First-principles data

Compound  Symmetry  Method  Volume per atom [Å³ per atom]  lab value
TaTi3N4  Pm-3m, #221  r²SCAN  10  -
Al2VO7B2  R32, #155  r2SCAN+U  12  -
Os4PrSb12  Im-3, #204  r²SCAN  24  -
GaCo4Sc5  P4/mmm, #123  r²SCAN  16  -
HfInCuTe3  Pnma, #62  r2SCAN+rVV10  28  -
Pt3Sb2S2  I213, #199  r²SCAN  21  -
FeMnVGe  F-43m, #216  r²SCAN  11  -
PuFr2O5  P4/mmm, #123  r2SCAN+U  25  -
Ca2HfTiAs4  P2/m  r²SCAN  22  -
Na2TlUCl6  R3  r2SCAN+U  30  -
Al12CuMg16  Cm, #8  r²SCAN  19  -
HfVMo  Imma  r²SCAN  17  -
Pd3NiSr2Ge4  P-4m2, #115  r²SCAN  19  -
PuCu2Cl8  P-1, #2  r2SCAN+U+rVV10  25  -
RhSrBN  P4/nmm, #129  r²SCAN  14  -
Zr3Rh3Zn2  P63/mcm  r²SCAN  17  -
IrLa2S  R-3m, #166  r2SCAN+rVV10  26  -
HgLi2Rb3F8  P-3m1, #164  r²SCAN  17  -
FeB4  Immm  r²SCAN  7  FeB4 (Pnnm): volume 7.28 Å³/atom (diffraction)
Cu2SrSi2  I4/mmm, #139  r²SCAN  17  volume 17.64 Å³/atom (diffraction)
MgNa4Br6  Cc, #9  r2SCAN+rVV10  31  -
UPtAl  P-62m  r²SCAN  20  -
Nd4Si2O7Se3  I41/amd, #141  r²SCAN  17  -
NpCuSrO5  P-1, #2  r²SCAN  15  -
BiCrO4Cl  C2/m  r²SCAN  17  -
Sc2Ir3Si5  Ibam  r²SCAN  16  -
Ga2Ru2La  I4/mmm, #139  r²SCAN  19  -
BiCa4I5  C2/m, #12  r2SCAN+rVV10  38  -
CdCa3F8  Pm-3m, #221  r²SCAN  13  -
C12H11ClN2O  P21  r2SCAN+rVV10  10  -
TaZrLaN3  P21/m, #11  r²SCAN  13  -
Nb3TeI6Br  P3m1, #156  r2SCAN+rVV10  32  -